r2SCAN run on AuCu5 (Pmmn), uniaxially strained by -0.75% along [001] finished: volume = 12.5 Å³/atom
rVV10 run on C5H8O3S2 (P21/c), under 1 GPa finished: volume = 10.0 Å³/atom; vs experiment: C5H8O3S2 (P21/c) at ambient pressure: volume 11.37 Å³/atom (150 K, diffraction)
PBEsol run on Mg4Sn3S7 (Imm2), under 0.5 GPa finished: volume = 20.3 Å³/atom
MACE-MPA-0 (machine-learned potential) run on Fe5In (Cmmm) finished: volume = 13.3 Å³/atom
rVV10 run on C4H6N6Se3 (C2/c) finished: volume = 12.5 Å³/atom
PBEsol run on CuAgAl2S2Te2 (P1), P1 site ordering, fraction of unlike pairs = 58% finished: volume = 23.5 Å³/atom
r2SCAN run on CoCuAl (I4mm), uniaxially strained by +1.5% along [100] finished: volume = 11.6 Å³/atom
BEEF-vdW run on GePtS2Te2 (P-3m1) finished: volume = 23.1 Å³/atom